Calculated properties

| compound | space group | system | functional | result | experimental value |
|---|---|---|---|---|---|
| TiIrCu4 | F-43m | +1.2% biaxial strain in the (001) plane | r2SCAN+rVV10+SOC | DOS near EF (about ±0.2 eV) 0.781 states/eV per atom; energy relative to the unstrained structure 3.763 meV/atom; mean biaxial stress (tension positive) 3.986 GPa | - |
| BaIrGeO6 | P312 | - | optB88-vdW | DOS near EF (about ±0.2 eV) 0.682 states/eV per atom; electron spin polarization in an energy window around EF 33.96 %; largest local magnetic moment (spin contribution) 0.696 μB | - |
| Ni3AgSb2Bi | Cm | +0.75% uniaxial strain along [001] | DFT-PBEsol | DOS near EF (about ±0.2 eV) 0.458 states/eV per atom; energy relative to the unstrained structure 0.365 meV/atom; uniaxial stress (tension positive) 0.795 GPa | - |
| NiAg5In4 | C2/m | +2.4% biaxial strain in the (001) plane, other dimensions held | DFT-PBEsol | DOS near EF (about ±0.2 eV) 0.453 states/eV per atom; mean biaxial stress (tension positive) 3.556 GPa | - |
| MnGe | Pm-3m | - | r2SCAN-L | DOS near EF (about ±0.2 eV) 0.927 states/eV per atom; avg. Fermi velocity vF 2.922 10⁵ m/s; electron spin polarization in an energy window around EF -80.43 %; largest local magnetic moment (spin contribution) 1.090 μB | MnGe (B20 cubic, P213): ordered moment 1.83 μB (for Mn, 10 K, neutron powder diffraction) |
| Hf2TaSi2 | P4/mbm | - | DFT (r2SCAN) | DOS near EF (about ±0.2 eV) 0.337 states/eV per atom | - |
| CTe2 | P-3m1 | - | MS-PBEl | DOS near EF (about ±0.2 eV) 0.589 states/eV per atom; avg. Fermi velocity vF 7.145 10⁵ m/s | - |
| Ti5WRu4 | P4/mmm | at 4 GPa | vdW-DF3-opt1 | DOS near EF (about ±0.2 eV) 0.482 states/eV per atom | - |
| Ti3NbCu2 | P4/mmm | +2.4% biaxial strain in the (100) plane | WC | DOS near EF (about ±0.2 eV) 1.424 states/eV per atom | - |
| Mo4WAl | C2/m | -1% biaxial strain in the (001) plane | hybrid DFT (HSE06) | DOS near EF (about ±0.2 eV) 0.379 states/eV per atom; energy relative to the unstrained structure 4.748 meV/atom; mean biaxial stress (tension positive) -5.002 GPa | - |
| ZrCoCu4 | F-43m | - | DFT (r2SCAN) | DOS near EF (about ±0.2 eV) 0.594 states/eV per atom; electron spin polarization in an energy window around EF -27.51 %; largest local magnetic moment (spin contribution) 1.790 μB | - |
| Ti2TaC | P6_3/mmc | at 10 GPa | DFT-PBEsol | DOS near EF (about ±0.2 eV) 0.860 states/eV per atom | - |